Calculated properties

GGA-PBEsol predicts that cubic Fe3 Ni1 (Pm-3n) has a largest single-site spin moment (m_max) of 2.549 μ_B. LAK predicts that PbMnWO6 (P312) has a largest single-site spin moment (m_max) of 2.898 μ_B. PBEsol+SOC predicts that cubic perovskite CsMnCl3 has a largest single-site spin moment (m_max) of 4.309 μ_B and a magnitude of the largest atomic orbital magnetic moment of 0.005 μ_B. HSE predicts that Li2MnSnSe4 (I-4) (-1.5% biaxial strain in the (110) plane) has a largest single-site spin moment (m_max) of 4.457 μ_B. r²SCAN predicts that spinel CoFe2O4 (Fd-3m) has a largest single-site spin moment (m_max) of 4.115 μ_B. MGGAC gives monoclinic C2 Mn1 N2 S2 (C2/m) (++− spin pattern) a largest single-site spin moment (m_max) of 4.471 μ_B. In experiments on C2 Mn1 N2 S2 (C2/m), the ordered moment is 4.02 μB (for Mn, 1.5 K, neutron powder diffraction). HSE predicts that HfVO4 (C2/m) has a largest single-site spin moment (m_max) of 1.010 μ_B. LDA gives rhombohedral F6 Sr1 V1 (R-3m) a largest single-site spin moment (m_max) of 0.924 μ_B. MVS gives cubic B1 Ba1 Ca1 O6 Ru1 (F-43m) (remark: not the ground state) a largest single-site spin moment (m_max) of 1.888 μ_B. PBEsol+SOC gives rhombohedral Gd1 K1 Se2 (R-3m) (keeping the GdTlSe2 lattice) a largest single-site spin moment (m_max) of 6.733 μ_B and a magnitude of the largest atomic orbital magnetic moment of 0.043 μ_B. LDA gives BiCrCl6 (C2) (spins 120° spiral) a largest single-site spin moment (m_max) of 2.834 μ_B and an energy relative to the ferromagnetically initialized state of -4.432 meV per Cr atom. BEEF-vdW predicts that Ba6Ni5O15 (R32) has a largest single-site spin moment (m_max) of 1.497 μ_B. GGA-PBEsol predicts that tetragonal Co3 Ni1 Pt1 Ru5 (P4mm) has a largest single-site spin moment (m_max) of 0.803 μ_B. mBEEF predicts that tetragonal Fe1 O4 Sb1 (I41md) ((001)-layered antiferromagnetic order) has a largest single-site spin moment (m_max) of 4.103 μ_B. GGA-PBEsol gives monoclinic Fe2 O5 Rb6 (Cm) a largest single-site spin moment (m_max) of 2.890 μ_B. r²SCAN predicts that monoclinic Cl5 Mn1 Sc1 (C2/c) (parallel magnetic moments) has a largest single-site spin moment (m_max) of 4.274 μ_B.